First-principles data

compound, space group, system, theory, volume per atom [Å³ per atom], measured
Lu15Bi16ReO48, P1, -, r²SCAN, 15.1, -
orthorhombic Sc2Ni3Ge5, "Ibam, orthorhombic", no spin, r²SCAN, 15.4, -
orthorhombic Rb2ZrAs2, "Ibam, orthorhombic", -, r²SCAN, 37.2, -
monoclinic Ag8Cu16Sb8Te32Cl, "Cm, monoclinic", no spin, r2SCAN+rVV10, 28.9, -
orthorhombic LiU3O8, "Amm2, orthorhombic", -, r²SCAN, 14.3, -
monoclinic AlGe, "P21/c, monoclinic", -, r²SCAN, 21.0, -
triclinic MoTe6O6F30, "P-1, triclinic", -, r2SCAN+rVV10, 13.3, -
triclinic La36Mo5TeO72, "P-1, triclinic", -, r²SCAN, 16.0, -
MnFe3Al4, P4/mmm, no spin, r²SCAN, 11.6, -
cubic CaTh31, "Pm-3m, cubic", -, GGA-PBEsol, 30.4, -
chalcopyrite CdSnSb2, -, -, r2SCAN+rVV10, 34.4, -
orthorhombic Sr2Zn3, "Immm, orthorhombic", -, r²SCAN, 28.9, -
orthorhombic V2SiO4, "Pnma, orthorhombic", -, r2SCAN+U, 11.1, -
tetragonal Gd2Hg, "I4/mmm, tetragonal", -, r²SCAN, 28.6, -
orthorhombic scandium monogermanide, "Pnma, orthorhombic", -, r²SCAN, 19.0, -
tetragonal Ca8Y, "I4/mmm, tetragonal", -, r²SCAN, 41.8, -
orthorhombic LiZn3Ga, "Cmcm, orthorhombic", -, r2SCAN+rVV10, 14.7, -
Zn16Ta7SbN24, Pm, -, r2SCANh, 12.6, -
tetragonal Nb7RhGa24, "P4/mmm, tetragonal", -, r²SCAN, 15.6, -
cubic TiRh3, "Pm-3m, cubic", -, r²SCAN, 13.9, volume 13.96 Å³/atom (diffraction)
trigonal potassium thiotellurite, "P-3, trigonal", -, r2SCAN+rVV10, 30.5, "K2TeS3 (P21/c): volume 31.75 Å³/atom (293 K, diffraction)"
tetragonal SrCeIr4Ge4, "P4/mmm, tetragonal", -, r²SCAN, 18.6, -
Na2TiBr6, R-3, -, HSE06+D3, 27.1, -
monoclinic Cs4Fe2O5, "C2/c, monoclinic", -, HSE, 22.8, -
monoclinic SrCa3Ti4O12, "Pm, monoclinic", -, HSE, 11.3, -
tetragonal copper cadmium tin selenide, "I-42m, tetragonal", -, LDA, 23.2, volume 24.26 Å³/atom (diffraction)
Ti2CrB6, P6/mmm, -, r²SCAN, 8.3, -
monoclinic BaBiBS4, "C2/m, monoclinic", -, r2SCAN+rVV10, 24.6, "volume 24.76 Å³/atom (293 K, diffraction)"
orthorhombic Tl2CaSe2, "Ibam, orthorhombic", -, r2SCAN+rVV10, 31.5, -
CdZn4O5, I-4m2, -, r²SCAN, 12.6, -
monoclinic Dy3SbO3, "C2/m, monoclinic", -, r2SCAN+rVV10, 18.3, -
Y4As3S, I4/mmm, -, r²SCAN, 23.8, -